intermetallic IrRh2Sn in I4/mmm, +2.4% axial strain in the [001] direction by DFT (PBEsol) -> D(E) averaged from about 0.2 eV below to about 0.2 eV above E_F 1.182 states/eV per atom, average electron speed at the Fermi level 2.240 10⁵ m/s, E(ε) − E(0) 6.085 meV per atom, uniaxial stress (tension positive) 5.562 GPa
B2 NiAl by DFT-LDA -> D(E) averaged from about 0.2 eV below to about 0.2 eV above E_F 0.396 states/eV per atom, Voigt–Reuss–Hill shear modulus 83.85 GPa, VRH Young's modulus 218.0 GPa, elastic constant C11 235.1 GPa, elastic constant C12 154.7 GPa, elastic constant C44 136.5 GPa [lab value: shear modulus 71.5 GPa (polycrystal, 295 K), Young's modulus 195 GPa (single crystal, scanning acoustic microscopy and depth-sensing indentation), C11 199 GPa, C12 135.4 GPa (single crystal), C44 112.1 GPa (single crystal)]